Compound, Symmetry, System, Method, Pourbaix decomposition energy at pH 7 and 1.23 V [eV per atom], "Mole fraction of constituent elements other than O and H leached or evolved as gas at 1.23 V, pH 7 [%]", "Volume of O-bearing solid corrosion products normalized to the volume of material consumed (pH 7, 1.23 V)"
Cu2SiO3, P-42m, pH: 7, "a Pourbaix diagram (r²SCAN, with tabulated energies of ions and oxides)", 0.36, 33, 0.3
BaLaAlTiO6, P4/nmm, pH: 7, "a Pourbaix diagram (r²SCAN, with tabulated energies of ions and oxides)", 0.15, 50, 0.7